DFT results

Zr2RhGa (Pmmm) by PET-OMat-S (machine-learned potential) (remark: doubtful: it relaxed to a cell whose proportions differ from the given one's by over 8%) => bulk modulus 125 GPa
FePdNi2 (Pmm2) by PET-OMat-S (machine-learned potential) => bulk modulus 137 GPa
Fe9Pt2Ge (Cmmm) by PET-OMat-S (machine-learned potential) => bulk modulus 141 GPa
CdHfSi2O7 (C2) by MACE-MPA-0 (machine-learned potential) => bulk modulus 143 GPa
ThPt2 (Fd-3m) by r²SCAN => bulk modulus 185 GPa
PbSi7 (I-42m) by PET-MAD-S 1.6 (machine-learned potential) => bulk modulus 76 GPa
In4GaAlN6 (P3m1) by PET-MAD-S 1.6 (machine-learned potential) => bulk modulus 154 GPa
2H-CuAlO2 (P63/mmc) by LDA => bulk modulus 197 GPa; vs experiment: CuAlO2 (R-3m): bulk modulus = 200 GPa (high-pressure X-ray diffraction)
PtCoGeSi (P21/m) by PET-OMat-S (machine-learned potential) => bulk modulus 163 GPa
GeSSe (P3m1) by PBE+D3(BJ) => bulk modulus 38 GPa
BeSe (F-43m), in the BeS lattice by PET-OMAD-S (machine-learned potential) => bulk modulus 150 GPa; vs experiment: unstrained BeSe (zincblende, F-43m): bulk modulus = 92 GPa
ordered AlSe0.5S0.5 (R3m) by PBE+D3(BJ) => bulk modulus 32 GPa